| Crystal | Space group | Case | Method | Result | measured |
|---|---|---|---|---|---|
| CdIn2S4 | I-4 | - | r²SCAN+rVV10 | calculated band gap 1.95 eV | CdIn2S4 (thiospinel, Fd-3m): band gap 2.3 eV (powder, UV-vis/NIR diffuse reflectance) |
| Ni$_{8}$ZnSi$_{2}$ (nickel zinc silicide) | C2/m | (51-1) facet | RPBE | adsorption energy of N by RPBE -0.15 eV | - |